DFT (r2SCAN) predicts that PdSc2Th (space group #63) has a cell volume per atom of 24 Å3/atom. DFT (r2SCAN) gives GaPON2 (space group Cc) a cell volume per atom of 13 Å3/atom. DFT (r2SCAN) gives Ca2LiSi (space group #225) a cell volume per atom of 24 Å3/atom. DFT (r2SCAN) gives Fe2Al2SiTe2 (space group R-3m) a cell volume per atom of 21 Å3/atom. r²SCAN+U predicts that BeO (space group Fm-3m) has a cell volume per atom of 6 Å3/atom. In the lab, BeO (P63mc) shows a volume of 6.90 Å³/atom (diffraction). r²SCAN+rVV10 predicts that WTaZnN3 (space group #160) has a cell volume per atom of 11 Å3/atom. DFT (r2SCAN) predicts that CrScSrO4 (space group #62) has a cell volume per atom of 12 Å3/atom. DFT (r2SCAN) predicts that Zn3TeO6 (space group #206) has a cell volume per atom of 11 Å3/atom. Experiment gives Zn3TeO6 (C2/c) a volume of 11.32 Å³/atom (293 K, diffraction).